First-principles data

formula  symmetry  case  theory  remark  result  experiment
MgCdO2  I-42d  -  MACE-MPA-0 (machine-learned potential)  -  bulk modulus B_0 97 GPa  -
wurtzite InP  P63mc  -2.4% biaxial strain in the (11-20) plane, other dimensions held  PBEsol  -  calculated smallest direct gap 0.866 eV  InP (P63mc): band gap 1.42 eV (nanostructure, 300 K, photoluminescence)
Hg3Al3Sb3SO2  Cm  -  r²SCAN-L  doubtful  direction-averaged hole mass m_h (harmonic mean) 0.361 m0  -
NaZnCdAlSe3S  P1  -  HSE06  doubtful  direction-averaged hole mass m_h (harmonic mean) 0.481 m0  -
V2SnWS8  Pmm2  -  LDA  -  total magnetic moment per atom 0.07 Bohr magnetons per atom  -
NaLiAg2HfS4  P-42m  -2% biaxial strain in the (001) plane  DSH  -  calculated smallest direct gap 4.547 eV  -
InGaAl4P6  P3m1  -  GW (G₀W₀@r²SCAN)  -  calculated bandgap 2.09 eV  -
ZnSnBi2  I-42d  uniaxial strain ∥ [001]: -1.5%  PET-OMat-S (machine-learned potential)  -  V/N 36.2 A^3/atom  -
Ti3Cu4Ga2  P-62m  -  HSE06  -  heat of formation -0.21 eV/atom  -
Ca3Mg  Pm-3m  -  vdW-DF3-opt1  -  N(E) within ~0.2 eV of E_F 1.255 states/eV per atom; mean carrier speed at the Fermi energy 2.902 10⁵ m/s  -
BaSrPtZn  R3m  -  SevenNet-l3i5 (machine-learned potential)  without LO-TO splitting  ω_max(Γ) 165 cm^-1  -
Ti6Cu2RuZn3  Cmmm  -  r2SCAN  -  average distance from Cu to its 8 nearest neighbors 2.653 Å  -
Cu2InScO4  C2/m  -  r2SCAN  -  V/N 13.2 A^3/atom  -
C  Fd-3m  +2.4% biaxial strain parallel to (110)  AIREBO (force field)  -  strain energy 25.50 meV/atom; average of the two in-plane principal stresses (tension taken as positive) 28.34 GPa  -
rock-salt HfN  Fm-3m  -2.4% uniaxial strain along [111]  HISS+SOC  -  V/N 11.3 A^3/atom  unstrained HfN (Fm-3m): volume 11.53 Å³/atom (diffraction)
ZrPdSi  P-62m  -  r2SCAN  -  heat of formation -1.00 eV/atom  -
RuP  Pnma  -  PET-OMAD-S (machine-learned potential)  -  V/N 13.1 A^3/atom  -
TiCu2Ga  F-43m  -  WC  -  V/N 13.3 A^3/atom  -
InAl2P2As  Imm2  -  HSE06  -  calculated bandgap 1.89 eV  -
LaZrTaO6  P-31c  -  LDA  doubtful: it includes the strain energy of another functional's geometry  heat of formation -3.63 eV/atom  -
Cr2Fe  P-3m1  P = 2.5 GPa  SevenNet-l3i5 (machine-learned potential)  without LO-TO splitting  ω_max(Γ) 329 cm^-1  -
ZrMoC2  R3m  -  BLYP  -  heat of formation -0.50 eV/atom  -
CrAlS3  Cmc21  -  r²SCAN+rVV10  without LO-TO splitting  ω_max(Γ) 508 cm^-1  -
La2Sc3P4As  Imm2  -  HSE06  -  V/N 22.7 A^3/atom  -